Simulation summary

crystal, space group, system, experiment, functional, remark, atomic volume [A^3/atom]
Hg2CdSeTe2, P3m1, -, -, HSE06 hybrid DFT, -, 33.2
NbMoS4, P-3m1, -, -, rev-vdW-DF2, -, 18.5
Ba3WO6, Fm-3m, -, -, GGA-PBEsol, -, 17.2
ScPdNS, P4/mmm, -, -, mBEEF, -, 14.2
In2GaP2As, Cm, -, -, GGA-PBEsol, -, 24.4
Ba2CaB2Se6, C2/m, -, -, r2SCAN meta-GGA, -, 27.7
PdNi2Ge4, R-3m, -, -, GAM, -, 15.9
Ca2ScPt7P3, I-4m2, -, -, r2SCAN+SOC, -, 17.0
TiPt2SSe5, P3m1, +1% equibiaxial strain in (0001), -, GFN1-xTB (tight binding), doubtful: it relaxed to a cell whose proportions differ from the given one's by over 8%, 18.5
BeZnSeTe, R3m, -, -, PET-MAD-S 1.6 (machine-learned potential), -, 22.7
IrSnS4, P2/m, -, -, r2SCAN+D3(BJ)-ATM, -, 19.4
CaUSi4, C2/c, -, -, GGA-PBEsol, -, 18.4
CoPtGe8, C222, -, -, PET-OMat-S (machine-learned potential), -, 17.5
In5Al2N3As4, R3m, -, -, r2SCAN meta-GGA, -, 20.9
Hf6Co4Cu5Au, Amm2, -, -, HSE06 hybrid DFT, -, 15.7
InGa2Se3, C2/m, -, -, rev-vdW-DF2, -, 26.5
SrCaAu2Ga2, P-3m1, uniaxial [0001] strain of -3%, -, PET-OMAD-S (machine-learned potential), -, 22.2
AgNiIn2, P3m1, pressure: 16 GPa, -, GGA-PBEsol, -, 16.2
PbCdF4, P4/mmm, pressure: 20 GPa, -, PET-OMat-S+D3(BJ) (machine-learned potential), -, 13.1
ZrPtGe, Pnma, -1% biaxial strain in the (001) plane, "unstrained ZrPtGe (Pnma): volume = 16.91 Å³/atom (295 K, diffraction)", PET-OMat-S (machine-learned potential), -, 17.2
Hf2Ge, I4/mcm, uniaxial [001] strain of +1%, -, GGA-PBEsol, -, 18.9
BaVSe2H, P4/mmm, -, -, GGA-PBEsol, not the ground state, 20.3
InScN2, P3m1, -, -, SevenNet-0 (machine-learned potential), -, 14.3
NbMoW5, Cm, -1.5% equibiaxial strain in (001), -, MACE-MPA-0 (machine-learned potential), -, 16.1
TiO, P-62m, -, TiO (Fm-3m): volume = 9.89 Å³/atom (diffraction), GGA-PBEsol, -, 10.1
TaCoTe2, P21/c, -, "volume = 22.21 Å³/atom (298 K, diffraction)", rev-vdW-DF2, -, 22.3
Au3Mg4, I4/mmm, -, -, PET-OMat-S (machine-learned potential), -, 18.9
Sn2Pb3Se2Te3, Imm2, -, -, GGA-PBEsol, -, 30.5
AgCuCd4, C2/m, -, -, r2SCAN meta-GGA, -, 18.4
Zn2SnTe4, I-42m, -, -, PET-OMAD-S (machine-learned potential), -, 30.8
TaMoNiAl9, R3, at 20 GPa, -, GGA-PBEsol, -, 13.3
AgCo4, I4/m, -3% biaxial strain in the (001) plane, -, PET-OMat-S (machine-learned potential), -, 12.0